Sn5CdO6 [P4mm] | rev-vdW-DF2 | mean atomic volume: 18 Å3/atom
HfWC2 [No. 166] | LDA | mean atomic volume: 11 Å3/atom
TiAu2 [I4/mmm] | LAK | near-Fermi-level density of states (DOS, window half-width ≈ 0.2 eV): 0.432 states/eV per atom | mean carrier speed at the Fermi energy: 3.309 10⁵ m/s | spin polarization P close to the Fermi level: 43.84 % | largest atomic spin magnetic moment: 0.392 μB
CaGe [No. 63] | LDA | mass density: 4.061 g cm⁻³ | average nearest-neighbor distance: 2.787 Å | a-axis lattice constant: 4.431 Å | unit cell dimension b: 10.58 Å | c-axis length: 3.934 Å | average distance from the Ca site to its 15 nearest neighbors: 3.439 Å [experiment: a = 4.57, b = 10.832, c = 3.998 Å (single crystal, 200 K, single-crystal X-ray diffraction, on the paper's own axes)]